GGA-PBEsol gives pyrite platinum diphosphide a calculated band gap of 1.13 eV.

GGA-PBE predicts that Zn$_2$TiSnO$_6$ (R3, no. 146) has a calculated band gap of 2.71 eV.

GGA-PBEsol gives the delafossite copper gallium oxide (11$\bar{2}$0) surface (R$\bar{3}$m, no. 166) (5.9 Å film) a calculated band gap of 0.75 eV. Experimentally, bulk CuGaO2 (R-3m) has a band gap of 2.55 eV (powder, optical absorption).

HSE06@PBE predicts that a (100)-oriented film of HgZnF$_4$ (about 10 Å thick ({110} on the underlying tetragonal axes)) has a calculated band gap of 3.44 eV.

r²SCAN predicts that the TiGeSi (010) surface (Fdd2, no. 43) (6.5 Å film) has a calculated band gap of 0.00 eV.

GGA-PBEsol gives the InGaAlAs$_3$ (100) surface (Imm2, no. 44) (8.2 Å film) a calculated band gap of 0.90 eV.

GGA-PBE gives a two-dimensional (2D) nanosheet of Bi$_3$Sb$_3$Se$_4$Te$_5$ a calculated band gap of 0.70 eV.

PBE0@PBE predicts that diaspore (HAlO$_2$) (Pnma, no. 62) has a calculated band gap of 8.58 eV.

WC predicts that the rocksalt lead sulfide (001) surface (11.8 Å film) has a calculated band gap of 1.20 eV. Experimentally, bulk PbS (cubic, Fm-3m) has a band gap of 0.41 eV (298 K).

HSE gives Sc$_2$Ge$_2$Se$_5$ (P$\bar{3}$m1, no. 164) a calculated band gap of 1.26 eV.

HSE06@PBE gives the (010) surface of GaBO2S (Ima2) (18.0 Å film) a calculated band gap of 2.24 eV.

GGA-PBE gives Ga$_2$AlSb$_3$ (I$\bar{4}$m2, no. 119) a calculated band gap of 0.19 eV.

HSE06@PBE gives the GaAlN$_2$ (11$\bar{2}$0) surface (P3m1, no. 156) (6.3 Å film) a calculated band gap of 3.53 eV.

GGA-PBEsol gives KY$_2$CuS$_4$ (Cmcm, no. 63) a calculated band gap of 0.87 eV.

HSE gives TiMoCN (P3m1) a calculated band gap of 0.00 eV.

GGA-PBE predicts that the (11-20) surface of WSiC2 (P3m1) (6.2 Å film) has a calculated band gap of 0.00 eV.

PBE0@PBE predicts that the KLaPdO$_3$ (100) surface (C2/m, no. 12) (6.5 Å film) has a calculated band gap of 2.82 eV.

GGA-PBEsol predicts that the (0001) surface plane of Ag (silver) (R$\bar{3}$m, no. 166) (21.8 Å film) has a calculated band gap of 0.00 eV. As measured, bulk Ag (Fm-3m) has a band gap of 0 eV (a metal, no gap).

GGA-PBEsol predicts that TaO2 (I41/amd) has a calculated band gap of 0.00 eV. As measured, TaO2 (P42/mnm) has a band gap of 0.3 eV (film, spectroscopic ellipsometry).

DFT-LDA predicts that the Ga$_2$Al$_3$P$_2$As$_3$ (010) surface (Cm, no. 8) (4.0 Å film) has a calculated band gap of 1.87 eV.

HSE06@PBE gives a sheet of HfZrS4 (P21/m) (1 layer) a calculated band gap of 2.12 eV.

HSE06@PBE gives wurtzite InP (P63mc) a calculated band gap of 1.15 eV. As measured, InP (P63mc) has a band gap of 1.42 eV (nanostructure, 300 K, photoluminescence).

HSE06@PBE predicts that a two-dimensional (2D) nanosheet of MoSSe (P3m1, no. 156) (3 layers) has a calculated band gap of 1.36 eV. Experimentally, MoSSe (P3m1) has an optical gap of 1.78 eV (film, 1 layer, 0 K, photoluminescence of the neutral exciton).

PBE0@PBE gives Na$_9$SbP$_2$ (Immm, no. 71) a calculated band gap of 1.76 eV.